Al$_8$MgTi$_7$ (I4/mmm, No. 139) | r2SCAN (remark: the magnetic order is undecided) | largest atomic moment: 0.99 μB | magnetisation: 0.13 T | size of the spin polarisation at Fermi level: 13 % | lead of parallel spins over the best other order: 2 meV per magnetic atom
Co4Ga3Ge (R-3m) | r2SCAN (remark: the magnetic order is undecided) | net moment: 0.00 μB/atom
O$_{25}$P$_6$Si$_5$ (R-3, No. 148), (02-21) surface plane | r²SCAN+rVV10 (remark: perhaps lowered by a distortion) | surface energy: 1.48 J/m2
Cs2MgAlGe2 (P-4m2) | r2SCAN | energy of formation: -0.21 eV/atom
AlBe$_3$N$_3$ (P-31m, No. 162), (0001) surface plane | r2SCAN | ionization energy: 4.59 eV
Be$_2$CaN$_2$ (I4/mcm, No. 140), neutral nitrogen vacancy defect (Vac$_{N}$) | r²SCAN with the RPA's correction | energy of a vacancy of N with the RPA's correction: 4.76 eV
HfN$_2$Ti (R-3m, No. 166) | r2SCAN | shear modulus: 179 GPa | Young's modulus: 441 GPa
AgHLiO$_4$V (P2$_1$, No. 4) | optB88-vdW | density: 3.80 g/cm³ | energy above competing phases: 45 meV/atom
tetragonal Zr2Ge2SbTe (No. 129) | r2SCAN | volume: 21.5 Å³/atom
cubic perovskite BaGeO$_3$, (211) surface plane | r²SCAN+rVV10 | ionization energy: 6.01 eV
Be$_3$N$_3$Ta (P6$_3$/mmc, No. 194), neutral nitrogen vacancy defect (Vac$_{N}$) | r2SCAN | change of the net moment by a vacancy: 0.00 μB
Ra3MgAu5 (Pmmn) | r2SCAN | surface energy of the lowest termination of the easiest face: 0.28 J/m² | work function of the lowest termination of the easiest face: 2.08 eV
CoFe$_7$O$_{16}$Si$_4$ (Pc, No. 7) | r²SCAN+U | largest atomic moment: 3.49 μB | magnetisation: 0.00 T | lead of parallel spins over the best other order: -13 meV per magnetic atom
Ba3Lu3IrO9 (R3) | r2SCAN | calculated least direct gap: 2.35 eV
N$_{11}$Na$_2$Nb$_4$Ti$_4$V (R-3m, No. 166) | LDA | volume: 10.0 Å³/atom
Cs$_4$Se$_3$Zn (P2$_1$/m, No. 11), neutral zinc vacancy defect (Vac$_{Zn}$) | r²SCAN+rVV10 | change of the net moment by a vacancy: 0.00 μB
Bi$_2$CdO$_4$ (C2/m, No. 12) | r²SCAN+D4 | volume: 16.4 Å³/atom; vs experiment: Bi2CdO4 (I41/amd): volume 17.49 Å³/atom (293 K, diffraction)
Pb7BiTe8 (Fm-3m), interstitial H | r2SCAN | binding energy of one added H atom: -0.53 eV | volume that one added H atom takes up: 17.3 Å³ | change of the cell's net moment with one H atom added: 0.00 μB
Hf4Os5Si (P4/mmm) | a learned potential, on a structure that the potential relaxed and DFT didn't | volume by a learned potential, on a structure that it relaxed and DFT didn't: 16.16 Å³ per atom | formation energy by a learned potential, on a structure that it relaxed and DFT didn't: -0.588 eV per atom | energy above rivals by a learned potential, on a structure that it relaxed and DFT didn't: 105 meV per atom
C40 Si$_2$Ti, (10-11) surface plane | r2SCAN (remark: on (10−11), next to Si and Ti) | energy of H2's fragments side by side in r2SCAN: -0.08 eV
Ca$_{21}$HgSn$_6$Te$_{28}$ (R-3, No. 148) | r2SCAN | energy of formation: -1.47 eV/atom
Pt$_5$SiTi (P4/mmm, No. 123) | PBEsol | energy of formation: -0.87 eV/atom
AuHfPd$_2$ (I4/mmm, No. 139), neutral palladium vacancy defect (Vac$_{Pd}$) | r²SCAN with the RPA's correction | energy of a vacancy of Pd with the RPA's correction: 2.54 eV
Al$_2$P$_2$SZn (Pmn2$_1$, No. 31) | HSE06 with spin-orbit coupling where it matters, averaged at 300 K | mean hole mass in HSE06: 0.49 mₑ
AlInTe$_2$ (I4/mcm, No. 140), neutral tellurium vacancy defect (Vac$_{Te}$), μ_Te at the Te-rich limit | r²SCAN+rVV10 | defect formation energy: 2.69 eV
Bi$_2$Pt$_5$Sc (I4/mmm, No. 139) | PBEsol | net moment: 0.00 μB/atom
LiMnO$_4$ (C2/m, No. 12) | r²SCAN+rVV10 | density: 2.78 g/cm³ | energy above competing phases: 200 meV/atom | cohesive energy: 4.22 eV/atom
MnNb$_2$O$_6$ (P2$_1$/c, No. 14) | r2SCAN | energy of formation: -2.69 eV/atom
Ca$_2$N$_2$Y (R-3m, No. 166) | r²SCAN+rVV10 | volume: 19.8 Å³/atom
B$_2$HMoTeTi$_4$ (P4/mbm, No. 127) | r2SCAN | energy of formation: -0.60 eV/atom
B$_6$Fe$_{23}$ (Cmmm, No. 65) | r2SCAN | energy of formation: -0.14 eV/atom
Be$_7$Pd$_8$Zn (Pm-3m, No. 221) | r2SCAN | density: 8.82 g/cm³ | energy above competing phases: 34 meV/atom | cohesive energy: 4.35 eV/atom | states at Fermi level: 0.45 per eV per atom